Calculations on Fe7Co2 in P-3m1 with r2SCAN yield a magnetic moment of 2.50 μB/atom.

Calculations on Heusler MnPd2Sb in Fm-3m with PBEsol yield a magnetic moment of 1.07 μB/atom. Experimentally, it has a saturation moment per atom of 1.1 μB (powder).

Calculations on Gd$_2$InPd$_6$ in P$\bar{3}$m1 with EV93 yield a magnetic moment of 1.58 μB/atom.

With PBEsol, we obtain for Fe2MnPd in Fm-3m (remark: doubtful) a magnetic moment of 2.01 μB/atom.

Calculations on Ti2WCr3 in P4/mmm with BEEF-vdW yield a magnetic moment of 0.24 μB/atom.

With PBEsol, we obtain for L12 Fe$_3$Ga (-2.25% strain along [111], no Poisson relaxation) a magnetic moment of 1.69 μB/atom.

With TM, we obtain for Cr$_3$Hf$_2$N$_6$Nb in P3m1 a magnetic moment of 0.63 μB/atom.

With MVS, we obtain for YHf4Mn5 in P4/mmm a magnetic moment of 1.27 μB/atom.

Calculations on Al$_2$FeHgRh$_4$ in P4/mmm with optB88-vdW yield a magnetic moment of 0.55 μB/atom.

Calculations on CoIr$_2$W in I4/mmm (uudd state) with MS1 yield a magnetic moment of 0.00 μB/atom.

With SOGGA, we obtain for AgO$_3$Pr in R$\bar{3}$c (remark: doubtful: the run may have ended in a false, metastable or unconverged electronic or spin state) a magnetic moment of 0.00 μB/atom.

Calculations on CdMnTe$_2$ in Cm with vdW-DF-cx+U yield a magnetic moment of 0.00 μB/atom.